Simulation summary

With HSE06, we obtain for the neutral O vacancy (next to 2 Hf and 1 Ir) in Hf$_{2}$WIrO$_{8}$ (hafnium tungsten iridium oxide) [Cmmm, #65] (24-atom cell) a computed widest gap near the Fermi level of 1.625 eV, a computed gap between filled and empty levels of 1.625 eV, a net spin moment of the cell of 2 μB and a largest spin moment on one atom of 0.521 μB.
With HSE06, we obtain for the (0 1 0) surface plane of K$_{2}$AgVS$_{4}$ (potassium silver vanadium sulfide) [Fddd, #70] (16.1 Å film) an electron affinity of 3.63 eV.
Calculations on a Cd substitutional on Tl in LuTlS$_{2}$ (lutetium thallium sulfide) [R$\bar{3}$m, #166] (1 in 7) with r²SCAN yield a substitution energy of 1.32 eV.
With PBEsol, we obtain for PbCd$_{7}$S$_{8}$ (lead cadmium sulfide) [Amm2, #38] a computed widest gap near the Fermi level of 0.542 eV and a computed gap between filled and empty levels of 0.542 eV.
Calculations on the (1 1 0) surface plane of Ba-Mg compound BaMg [P4/mmm, #123] (12.2 Å film) with PBEsol yield a mean distance to the nearest neighbour of 3.564 Å, a distance between the film's outermost nuclei of 9.389 Å and a shortest distance between two atoms of 3.535 Å.
With PBEsol, we obtain for neutral interstitial C in Hf$_{5}$Ge$_{3}$N [P6$_{3}$/mcm, #193] (36-atom cell, from the pure elements) a formation energy of 1.95 eV.
Calculations on the Ta-W-Al compound Ta$_{2}$WAl [P4/mmm, #123] with MACE-MPA-0 (machine-learned potential) yield an elastic constant C44 of 79.57 GPa, a Poisson's ratio (Hill average) of 0.333, a longitudinal speed of sound in a polycrystal of 4.683 km/s, a transverse speed of sound in a polycrystal of 2.341 km/s and an elastic Debye temperature of 306.2 K.
Calculations on the (001) surface of Ir2Co [C2/m] (12.0 Å film) with MACE-MPA-0 (machine-learned potential) yield a surface energy of 2.73 J/m².
Calculations on ordered Cd$_{0.6}$Hg$_{0.4}$Te [Cm, #8] with HSE06 yield a computed widest gap near the Fermi level of 0.772 eV and a computed gap between filled and empty levels of 0.772 eV.
Calculations on CoPdSi$_{4}$ (cobalt palladium silicide) [R$\bar{3}$m, #166] with r²SCAN yield a density of states within about 0.4 eV of the Fermi level of 0.189 states/eV per atom.
With PBEsol, we obtain for the (1 0 0) surface plane of Hf-Co-Zn compound Hf$_{2}$Co$_{2}$Zn [Immm, #71] (8.0 Å film) a density of states within about 0.2 eV of the Fermi level of 0.739 states/eV per atom.
Calculations on Hf3Ta2S3Se7 [P3m1] with optB88-vdW yield a density of states within about 0.4 eV of the Fermi level of 0.323 states/eV per atom.
With r²SCAN, we obtain for a Si substitutional on Ru in SrRuO$_{3}$ (strontium ruthenium oxide) [I4/mcm, #140] (1 in 8) a density of states within about 0.4 eV of the Fermi level of 0.235 states/eV per atom, a spin polarisation near the Fermi level of -78.70 %, a net spin moment of the cell of 14 μB and a largest spin moment on one atom of 1.280 μB.
Calculations on a Sn substitutional on In in CoNi$_{2}$InSb (cobalt nickel indium antimonide) [P$\bar{6}$m2, #187] (1 in 6) with PBEsol yield a substitution energy of -0.52 eV.
With PBEsol, we obtain for a S substitutional on N (6-fold site) in ordered Mg$_{2.5}$Zn$_{0.5}$N$_{2}$ [Pmmn, #59] (1 in 16) (remark: doubtful) a substitution energy of 0.23 eV.
With MS0, we obtain for In$_{2}$Ga$_{2}$AlP$_{4}$Sb [Pm, #6] (remark: doubtful: it includes the strain energy of another functional's geometry) an energy of mixing from In4AlP4Sb and Ga4AlP4Sb in the R3m structure of 15.74 meV/atom.
With r²SCAN+SOC, we obtain for a Pb substitutional on Ag in Sr-Au-Ag compound SrAu$_{2}$Ag$_{2}$ [I4/mmm, #139] (1 in 10) (remark: doubtful: it includes the strain energy of another functional's geometry) a substitution energy of 0.07 eV.
Calculations on a neutral V-on-Ti antisite in Ti2VAu [P42/mmc] (32-atom cell) with HSE06 yield a density of states within about 0.4 eV of the Fermi level of 0.714 states/eV per atom.
With AM05, we obtain for the Ru-Co-Ni-Al compound RuCoNiAl$_{3}$ [P4mm, #99] a density of states within about 0.4 eV of the Fermi level of 0.456 states/eV per atom.
With PBEsol, we obtain for the In-Bi compound InBi [F$\bar{4}$3m, #216] a volume of 38.0 Å³ per atom. Measurements on InBi (P4/nmm) find a volume of 29.88 Å³/atom (diffraction).
With r²SCAN+D3(BJ), we obtain for a 2D sheet of ZrTi$_{2}$Se$_{6}$ (zirconium titanium selenide) [C2/m, #12] (2 layers) a mean distance to the nearest neighbour of 2.565 Å, a height between the outermost atoms of 9.441 Å and a mean spacing of the layers of 6.284 Å.
With SOGGA11, we obtain for the neutral In vacancy in Sc$_{2}$InN$_{3}$ (scandium indium nitride) [Pmmm, #47] (24-atom cell) (remark: doubtful: the moment doesn't fit the electron count, so bands are partly filled on this k-mesh) a net spin moment of the cell of 2.625 μB and a largest spin moment on one atom of 0.342 μB.
Calculations on the (110) surface of Sr2OTe [Cmcm] (12.2 Å film) with SCAN yield an electron affinity of 2.36 eV.
Calculations on the (0 0 1) surface plane of alpha-BaCu$_{2}$S$_{2}$ (5.1 Å film) with HSE06 yield a surface energy of 0.51 J/m².